Simulation summary

## YCo4Ga (space group F-43m)
HSE results
volume: 15.1 Å³ per atom

## Ga2AsTe (space group R-3m)
GGA-PBEsol results
lowest optical phonon at the zone centre (negative if imaginary): 67.65 cm⁻¹

## Ba2Au2Zn (space group Immm, no. 71)
r2SCAN+D3(BJ)-ATM results
formation energy: -0.60 eV per atom

## delafossite AgInO2 (space group R-3m, no. 166)
LDA results
calculated smallest direct gap: 1.032 eV
measured: smallest direct gap = 3.0 eV (3-layer polytype, powder, diffuse reflectance)

## YScSb2O8 (space group I-4m2, no. 119)
r²SCAN results
volume: 13.8 Å³ per atom

## TiZrSSe3 (space group P3m1, no. 156), lattice fixed to that of TiPtSSe3
HSE results
remark: doubtful
calculated smallest direct gap: 0.747 eV

## MgZn2O3 (space group I-4m2, no. 119), -1% (001) biaxial strain
PBEsol+U results
calculated smallest direct gap: 1.973 eV
measured: MgZn2O3 (alloy, P63mc): band gap = 3.99 eV (film, optical transmission)

## Ag2SnCl6 (space group R-3, no. 148)
PET-MAD-S 1.6 (machine-learned potential) results
bulk modulus: 13 GPa

## ZnAl2GeN4 (space group Pm)
HSE results
formation energy: -0.83 eV per atom

## Lu2ZnC (space group P63/mmc)
r²SCAN results
formation energy: -0.38 eV per atom

## Zr3As4 (space group I-43d)
HSE results
formation energy: -1.10 eV per atom

## VTi2SiC4 (space group P3m1, no. 156), -1.5% strain along [11-20], no Poisson relaxation
MS-PBEl results
calculated band gap: 0.00 eV

## Zr3Sc3Ru2Pd4 (space group I4/mmm), +0.8% biaxial strain in the (110) plane
HSE results
density of states within about 0.4 eV of the Fermi level: 0.492 states/eV per atom
energy relative to the unstrained cell: 2.060 meV/atom
mean in-plane stress, positive in tension: 2.139 GPa

## Ba2ZnCd3Al2Si2 (space group C2, no. 5)
r2SCAN+D3(BJ) results
density of states within about 0.4 eV of the Fermi level: 0.287 states/eV per atom

## CdMgS2 (space group Pmn21, no. 31)
r²SCAN results
volume: 24.0 Å³ per atom

## L10 FePt, at a pressure of 12 GPa
GGA-PBEsol results
net magnetic moment: 1.57 μB per atom
measured: FePt (P4/mmm) at ambient pressure: net moment = 1.7 μB/atom

## PbS2 (space group I4/mcm, no. 140)
HSE results
calculated smallest direct gap: 1.406 eV

## ZrIrCuIn (space group F-43m, no. 216)
rev-vdW-DF2 results
density of states within about 0.2 eV of the Fermi level: 0.710 states/eV per atom
mean Fermi velocity: 3.734 10⁵ m/s

## TaVAl2 (space group P4/mmm, no. 123)
r2SCAN+SOC results
formation energy: -0.25 eV per atom

## FeGa2Se4 (space group I-4, no. 82)
HSE results
net magnetic moment: 0.57 μB per atom

## Sc4AsSbPBi (space group P2/m, no. 10)
SCAN+rVV10 results
density of states within about 0.4 eV of the Fermi level: 0.148 states/eV per atom
energy of mixing from Sc4AsSb2Bi and Sc4AsP2Bi in the P2/m structure: 75.03 meV/atom

## NaBiSn2O6 (space group Imm2)
sX-LDA results
calculated smallest direct gap: 4.194 eV

## PbF3 (space group Fm-3m), on the lattice of SnF3
r²SCAN results
remark: without LO-TO splitting
highest zone-center phonon frequency: 549 cm⁻¹

## InGaNBi (space group P3m1, no. 156)
HSE12s results
elastic constant C33: 53.33 GPa
elastic constant C44: 2.81 GPa
Poisson's ratio (Hill average): 0.327